Within r²SCAN+rVV10, Ni2VSe4 (P-42m) is found to have a volume of 22.4 Å³ per atom. Within r²SCAN, Sc6RuGe2 (P-62m) is found to have a volume of 20.4 Å³ per atom. Within r²SCAN, Sr3Sn4 (Cmcm) is found to have a volume of 33.3 Å³ per atom. TlEuCl3 (Cmcm) was studied in r²SCAN+rVV10, where its volume equals 29.6 Å³ per atom. Within r²SCAN, TiV2Rh9 (P4/mmm) is found to have a volume of 13.6 Å³ per atom. C18H15CrNO3 (P-1) was studied in r²SCAN+rVV10, where its volume equals 9.9 Å³ per atom. Within r²SCAN, La2Rh4CuSn3 (P-4m2) is found to have a volume of 20.9 Å³ per atom. Within r²SCAN+U, CsMnCl3·2H2O (Pcca) is found to have a volume of 17.3 Å³ per atom. As measured, it has a volume of 17.04 Å³/atom (293 K, diffraction). Within r²SCAN+rVV10, NaLiIn2Te4 (I-4) is found to have a volume of 35.3 Å³ per atom. Within r²SCAN, Ni5As (Cmmm) is found to have a volume of 11.0 Å³ per atom. Na4ThSe4 (C2/m) was studied in r²SCAN+rVV10, where its volume equals 29.6 Å³ per atom. Sr4F9 (I4/mmm) was studied in r²SCAN, where its volume equals 15.2 Å³ per atom. La2MnIr4As3 (P-4m2) was studied in r²SCAN, where its volume equals 18.5 Å³ per atom. KSrScCl6 (P-31c) was studied in r²SCAN+rVV10, where its volume equals 30.1 Å³ per atom. Within r²SCAN, Ti2TaCo3 (Imma) is found to have a volume of 13.7 Å³ per atom. Ti3Ni4Zn2 (P-3m1) was studied in r²SCAN, where its volume equals 12.7 Å³ per atom. Within r²SCAN, Hf3Ru2Zn (P4/mmm) is found to have a volume of 17.1 Å³ per atom. Within r²SCAN, Sc5Zr3 (Pmm2) is found to have a volume of 24.2 Å³ per atom. Sc2CrGa3 (P6_3/mmc) was studied in r²SCAN, where its volume equals 17.2 Å³ per atom. YMg14Sn (Amm2) was studied in r²SCAN, where its volume equals 23.2 Å³ per atom. BaAgGa3 (I4mm) was studied in r²SCAN, where its volume equals 23.0 Å³ per atom. Within r²SCAN+rVV10, Sc3In2Te6 (C2/m) is found to have a volume of 30.8 Å³ per atom. Ru6Ga5Al (Cmmm) was studied in r²SCAN, where its volume equals 13.4 Å³ per atom. Zr2Ni2Bi (P4/mbm) was studied in r²SCAN, where its volume equals 17.9 Å³ per atom.